First-principles data

Hf₂Ti₂S₅Se₃ [Pm], neutral S vacancy (V_S) (site 4 of 5), 24-atom supercell
functional: DFT-r2SCAN
calculated largest gap near EF: 0.397 eV
calculated energy separation between the highest filled and lowest empty states: 0.000 eV

InAl₃P₂Sb₂ [R3m], Bi dopant on a Sb site (Bi_Sb) (next to 4 Al), sublattice concentration 1/8
functional: GW (G0W0 from HSE06)
calculated largest gap near EF: 1.300 eV
calculated energy separation between the highest filled and lowest empty states: 1.300 eV

TaMoSe₃Te, Ga dopant on a Mo site (Ga_Mo) (next to 3 Se and 3 Te) in a sheet, sublattice concentration 1/6
functional: DFT-HSE06
calculated largest gap near EF: 0.366 eV
calculated energy separation between the highest filled and lowest empty states: 0.000 eV

InGa₂P₃ [R3], neutral In on the Ga site (In_Ga) (site 1 of 2), 24-atom supercell
functional: DD-RSH-CAM
calculated largest gap near EF: 1.724 eV
calculated energy separation between the highest filled and lowest empty states: 1.724 eV

NaVO₂F₂ [P2₁], Li dopant on a Na site (Li_Na), sublattice concentration 1/4
functional: DFT-HSE06
calculated largest gap near EF: 3.760 eV
calculated energy separation between the highest filled and lowest empty states: 3.760 eV

HfZrSSe₃ [P3̄m1]
functional: optB88-vdW
calculated largest gap near EF: 0.314 eV
calculated energy separation between the highest filled and lowest empty states: 0.314 eV

Bi₂O₂Te [I4/mmm], In dopant on a Bi site (In_Bi), with 10% indium
functional: ωB97X
calculated largest gap near EF: 4.162 eV
calculated energy separation between the highest filled and lowest empty states: 4.162 eV

hexagonal GaS, Al dopant on a Ga site (Al_Ga), sublattice concentration 1/16
functional: DD-RSH-CAM
calculated largest gap near EF: 2.672 eV
calculated energy separation between the highest filled and lowest empty states: 2.672 eV
measured: undoped GaS (P63/mmc): band gap = 2.5 eV

LiOH [P4/nmm]
functional: B1WC
calculated largest gap near EF: 5.910 eV
calculated energy separation between the highest filled and lowest empty states: 5.910 eV

NaBaAgSnSe₄ [I4̄], Pb dopant on a Na site (Pb_Na), sublattice concentration 1/4
functional: DFT-r2SCAN
calculated largest gap near EF: 1.240 eV
calculated energy separation between the highest filled and lowest empty states: 0.000 eV

SiCl₂ [Pnma]
functional: rVV10
calculated largest gap near EF: 1.856 eV
calculated energy separation between the highest filled and lowest empty states: 1.856 eV

3R β-CuCNS [R3m], Br dopant on a S site (Br_S), sublattice concentration 1/8
functional: mBEEF
calculated largest gap near EF: 1.322 eV
calculated energy separation between the highest filled and lowest empty states: 0.000 eV
measured: undoped CuCNS (beta, hexagonal (rhombohedral), R3m): band gap = 3.6 eV (powder, UV-visible absorption)

Ag₂CdSnS₂Se₂ [C2], Br dopant on a Se site (Br_Se), sublattice concentration 1/8
functional: DFT-HSE06
remark: doubtful
calculated largest gap near EF: 0.546 eV

Pd2Te2SeS [P21]
functional: DFT-HSE06
calculated largest gap near EF: 0.557 eV
calculated energy separation between the highest filled and lowest empty states: 0.557 eV

Al₃P₂As [P4̄m2], Pb dopant on an Al site (Pb_Al) (site 4 of 4), sublattice concentration 1/24
functional: DFT-r2SCAN
calculated largest gap near EF: 0.970 eV
calculated energy separation between the highest filled and lowest empty states: 0.000 eV

W₃MoS₂Se₄Te₂ [P3m1], Br dopant on a Se site (Br_Se) (site 3 of 4), sublattice concentration 1/12
functional: rev-vdW-DF2
remark: doubtful
calculated largest gap near EF: 0.210 eV

SnPt2S2Se4 [C2/m], neutral Pt-on-Se antisite (next to 3 Pt), 27-atom cell
functional: DFT-HSE06
calculated largest gap near EF: 1.074 eV
calculated energy separation between the highest filled and lowest empty states: 1.074 eV

BaSr₂GaO₄F [I4/mcm], Ge dopant on a Ga site (Ge_Ga), sublattice concentration 1/4
functional: DFT-r2SCAN
calculated largest gap near EF: 3.550 eV
calculated energy separation between the highest filled and lowest empty states: 0.387 eV

Rb₆AlSb₃ [P2₁/m], Si dopant on an Al site (Si_Al), sublattice concentration 1/4
functional: DFT-HSE06
calculated largest gap near EF: 0.514 eV
largest local magnetic moment (spin contribution): 0.023 μB

LiZnCl₃ [C2/m]
functional: HSE06+D3(BJ)
calculated largest gap near EF: 5.924 eV
calculated energy separation between the highest filled and lowest empty states: 5.924 eV

In₄Al₂P₃As₃ [P3m1], Si dopant on an Al site (Si_Al) (site 1 of 2), sublattice concentration 1/8
functional: DFT-HSE06
remark: doubtful
calculated largest gap near EF: 0.514 eV
total spin magnetic moment of the cell: 0.000 μB
largest local magnetic moment (spin contribution): 0.000 μB

TiMnO₄ [I4̄m2]
functional: DFT-HSE06
calculated largest gap near EF: 1.535 eV
calculated energy separation between the highest filled and lowest empty states: 1.535 eV
largest local magnetic moment (spin contribution): 2.956 μB

Mg₂C₃ [C2/m], Li dopant on a Mg site (Li_Mg), sublattice concentration 1/24
functional: r2SCAN+D3(BJ)-ATM
calculated largest gap near EF: 1.621 eV
calculated energy separation between the highest filled and lowest empty states: 0.000 eV

ScGa3Al2N6 [P-4m2], neutral Ga vacancy (site 1 of 2), 48-atom cell
functional: DD-r2SCANH
remark: doubtful: the cell, or its vacuum, may be too small for this result
calculated largest gap near EF: 1.691 eV
calculated energy separation between the highest filled and lowest empty states: 1.691 eV
total spin magnetic moment of the cell: 1 μB
largest local magnetic moment (spin contribution): 0.416 μB

Cu2AlBSe4 [I-4], Ge substituting for B, 1 in 4
functional: GAM
calculated largest gap near EF: 0.520 eV
calculated energy separation between the highest filled and lowest empty states: 0.000 eV

GeBi4Te7 [P-3m1], Br substituting for Te (site 3 of 4), 1 in 21
functional: optB86b-vdW
calculated largest gap near EF: 0.436 eV
calculated energy separation between the highest filled and lowest empty states: 0.000 eV
measured: undoped GeBi4Te7 (P-3m1): band gap = 0.22 eV (0 K)

Mg₂Zn₃S₂Te₃ [Cm]
functional: DFT-PBEsol
calculated largest gap near EF: 0.627 eV
calculated energy separation between the highest filled and lowest empty states: 0.627 eV

α-NiMoO₄ [C2/m], Sb dopant on a Ni site (Sb_Ni) (site 2 of 2), sublattice concentration 1/4
functional: DFT-HSE06
calculated largest gap near EF: 1.558 eV
calculated energy separation between the highest filled and lowest empty states: 0.000 eV
total spin magnetic moment of the cell: 5 μB
largest local magnetic moment (spin contribution): 1.757 μB
measured: undoped NiMoO4 (monoclinic alpha-NiMoO4, C2/m): band gap = 2.35 eV (powder, UV-Vis absorption)

NaRhS₂ [R3̄m], neutral Rh on the S site (Rh_S), 28-atom supercell
functional: DFT-PBEsol
calculated largest gap near EF: 0.739 eV
calculated energy separation between the highest filled and lowest empty states: 0.000 eV

SrBi₂O₆ [P3̄1m], Ba dopant on a Sr site (Ba_Sr), sublattice concentration 1/6
functional: optB88-vdW
calculated largest gap near EF: 1.332 eV
calculated energy separation between the highest filled and lowest empty states: 1.332 eV
measured: undoped SrBi2O6 (P-31m): optical gap = 2.0 eV (diffuse reflectance)

Sc₇AlN₈ [P2/m], neutral N vacancy (V_N) (site 1 of 4), 32-atom supercell
functional: DFT-HSE06
remark: doubtful
calculated largest gap near EF: 0.511 eV

Sn₂Si₃ [I4̄m2], neutral Sn on the Si site (Sn_Si) (site 1 of 3), 30-atom supercell
functional: DFT-HSE06
calculated largest gap near EF: 0.526 eV
calculated energy separation between the highest filled and lowest empty states: 0.526 eV